| compound | space group | system | lab value | method | remark | result |
|---|---|---|---|---|---|---|
| antiperovskite Ba3SnO | Pm-3m | S substituting for O, 1 in 8 | - | PBE0+SOC | - | computed widest gap in the density of states around E_F 0.605 eV; computed HOMO-LUMO gap 0.605 eV |
| triclinic double perovskite Sr2MgMoO6 | - | As substituting for O (As_{O}) (site 1 of 3), 1 in 18 | undoped Sr2MgMoO6 (P-1): optical gap = 2.7 eV (at room temperature, from the onset of optical absorption) | r2SCAN | doubtful | computed widest gap in the density of states around E_F 0.455 eV |